First-principles data

KBrO$_3$ (R3m, rhombohedral) by r²SCAN+rVV10 => V/N 16 A^3/atom; vs measured: volume 16.95 Å³/atom (diffraction)
Hg$_2$HfF$_6$ (R$\bar{3}$, rhombohedral), spin-unpolarized by DFT-r2SCAN => V/N 17 A^3/atom
Mn$_2$Co$_3$NiGe$_2$ (Pn$\bar{3}$m, cubic) by DFT-r2SCAN => V/N 12 A^3/atom
Cs3NbSn3Sb2 (Cmcm) by DFT-r2SCAN => V/N 42 A^3/atom